Calculated properties

- Li₂SrAg₂ (space group P4/mmm, #123): GGA-PBEsol average volume per atom 22.5 Å3/atom
- HfPdCu (space group I4mm, #107): r²SCAN average volume per atom 15.9 Å3/atom
- Co₄Ni₇Cu (space group P3̄m1, #164): r²SCAN average volume per atom 10.6 Å3/atom
- magnesium thioindate (space group Fd3̄m, #227): r²SCAN average volume per atom 22.5 Å3/atom; vs experiment: volume = 21.80 Å³/atom (diffraction)
- Na₃HfNbSi₃O₁₂ (space group Cc, #9): HSE average volume per atom 13.3 Å3/atom
- TaVC (space group P3m1, #156): r²SCAN average volume per atom 12.4 Å3/atom
- Na₂HgF₆ (space group Pnnm, #58): r²SCAN average volume per atom 15.8 Å3/atom
- Cu13Si2 (space group P-1): r2SCAN+rVV10 average volume per atom 11.4 Å3/atom
- Sr₅V₃O₁₃ (space group P6₃/m, #176): r²SCAN average volume per atom 15.5 Å3/atom
- LiRuO₃ (space group R3c, #161): r²SCAN average volume per atom 9.6 Å3/atom
- NdPd₆Au₅ (space group Immm, #71): r²SCAN average volume per atom 17.1 Å3/atom
- CuAlTeS (space group Cc, #9): HSE average volume per atom 22.8 Å3/atom
- 3R-niobium disulphide: rev-vdW-DF2 average volume per atom 19.3 Å3/atom
- Sr3Nb5O15 (space group P4/mbm): HSE average volume per atom 13.2 Å3/atom
- PrScSi (space group I4/mmm, #139): r²SCAN average volume per atom 24.9 Å3/atom
- Bi₂Te (space group P3̄m1, #164): HSE average volume per atom 35.5 Å3/atom
- SnAsS (space group P1̄, #2): r2SCAN+rVV10 average volume per atom 27.2 Å3/atom
- ScHfSb (space group P4/nmm): r2SCAN+rVV10 average volume per atom 22.6 Å3/atom
- Bi₂MoO₆ (space group Pca2₁, #29): r2SCAN+rVV10 average volume per atom 13.5 Å3/atom; vs experiment: volume = 13.62 Å³/atom (diffraction)
- Ca₃Ga₂P₄ (space group C2/c, #15): r²SCAN average volume per atom 22.3 Å3/atom
- Cu₂MoO₅ (space group C2/m, #12): r2SCANh average volume per atom 13.3 Å3/atom
- Zr3TiN4 (space group Cmmm): r²SCAN average volume per atom 11.5 Å3/atom
- Ti3GaC4 (space group Pm-3m): GGA-PBEsol average volume per atom 10.1 Å3/atom
- BaMnS2 (space group Pnma): r²SCAN average volume per atom 25.4 Å3/atom